Computed values

crystal	symmetry	system	functional	result	measured
Ti3Pt2NiGe3	P3m1	-	DFT-PBEsol	calculated minimum direct band gap 1.238 eV	-
MgBe4SSe4	R3m	+2% biaxial strain in the (10-10) plane	EV93	calculated minimum direct band gap 3.147 eV	-
ordered PbSnMg0.5Cd0.5Se3	C2	-	revTPSS	calculated minimum direct band gap 0.496 eV	-
GeH4 (germanium tetrahydride)	I-43m	-	HSE06+D3	calculated minimum direct band gap 7.597 eV	-
HfZr2S4Se2	P-3m1	-	HSE06+D3(BJ)	calculated minimum direct band gap 2.040 eV; 50th-percentile optical transition energy 4.836 eV	-
ordered Ga0.4Al0.6N	Imm2	+6.75% shear strain between [001] and [100]	DFT-HSE06	calculated minimum direct band gap 4.182 eV; strain-induced change in total energy 27.67 meV/atom; shear stress τ 12.19 GPa	Ga0.4Al0.6N (alloy, P63mc): band gap 5.0 eV (film, 10 K, band-edge photoluminescence peak)
Pb2Y2ZnW2O12	R-3	-	DFT-r2SCAN	calculated minimum direct band gap 2.945 eV	-
β-vanadium(V) oxide	-	+1% uniaxial strain along [010]	HSE06+D3(BJ)	calculated minimum direct band gap 3.111 eV	unstrained V2O5 (Pmmn): smallest direct gap 2.3 eV (powder, diffuse reflectance)